First-principles data

MACE-MPA-0 (machine-learned potential) run on Ti2SbS in R3m (remark: without LO-TO splitting) finished: maximum zone-center phonon frequency (no LO-TO splitting) = 266 1/cm
HSE run on hexagonal Ti3Co2Ir3 in #189, -3.6% uniaxial strain along [0001] (remark: without LO-TO splitting) finished: maximum zone-center phonon frequency (no LO-TO splitting) = 288 1/cm
optPBE-vdW run on triclinic AgBi3S6 in #2, -1.6% uniaxial strain along [010] (remark: without LO-TO splitting) finished: maximum zone-center phonon frequency (no LO-TO splitting) = 318 1/cm
r²SCAN run on monoclinic WCu5 in #12 (remark: without LO-TO splitting) finished: maximum zone-center phonon frequency (no LO-TO splitting) = 259 1/cm
GGA-PBEsol run on rhombohedral BaSr2Ga3Sn3H3 in #146 (remark: without LO-TO splitting) finished: maximum zone-center phonon frequency (no LO-TO splitting) = 1190 1/cm
LDA run on rhombohedral ordered Mg0.5Hg0.5S in #166 (remark: without LO-TO splitting) finished: maximum zone-center phonon frequency (no LO-TO splitting) = 390 1/cm
r²SCAN run on hexagonal NbCo5 in #189, on the lattice of MnCo5 (remark: doubtful; without LO-TO splitting) finished: maximum zone-center phonon frequency (no LO-TO splitting) = 275 1/cm
PET-OMAD-S+D3(BJ) (machine-learned potential) run on monoclinic Ag2MgSnS3Se in #8 (remark: without LO-TO splitting) finished: maximum zone-center phonon frequency (no LO-TO splitting) = 355 1/cm
MACE-MPA-0 (machine-learned potential) run on tetragonal BaLaMnO4 in #107 (remark: without LO-TO splitting) finished: maximum zone-center phonon frequency (no LO-TO splitting) = 463 1/cm
HSE06+D3 run on orthorhombic silicon(IV) selenide (SiSe2) in #72, at 4 GPa (remark: without LO-TO splitting) finished: maximum zone-center phonon frequency (no LO-TO splitting) = 531 1/cm; vs expt.: SiSe2 (bulk chain structure of edge-sharing tetrahedra, Ibam) at ambient pressure: highest zone-centre phonon 515 cm⁻¹ (Raman)
r²SCAN run on trigonal MgCd2Zn5S8 in #156 (remark: without LO-TO splitting) finished: maximum zone-center phonon frequency (no LO-TO splitting) = 400 1/cm
GGA-PBEsol run on monoclinic CaLaLiS3 in #12 (remark: without LO-TO splitting) finished: maximum zone-center phonon frequency (no LO-TO splitting) = 393 1/cm
GGA-PBEsol run on Rh2MnAl in P4/mmm (remark: without LO-TO splitting) finished: maximum zone-center phonon frequency (no LO-TO splitting) = 318 1/cm
MACE-MPA-0 (machine-learned potential) run on Ba3Pd3Zn3GaSi2 in Cm (remark: without LO-TO splitting) finished: maximum zone-center phonon frequency (no LO-TO splitting) = 274 1/cm
GGA-PBEsol run on rhombohedral Na2Li2CaP2 in #166, -0.8% uniaxial strain along [1-100] (remark: without LO-TO splitting) finished: maximum zone-center phonon frequency (no LO-TO splitting) = 420 1/cm
PET-OMAD-S (machine-learned potential) run on MoZn2Al in P4/mmm (remark: without LO-TO splitting) finished: maximum zone-center phonon frequency (no LO-TO splitting) = 337 1/cm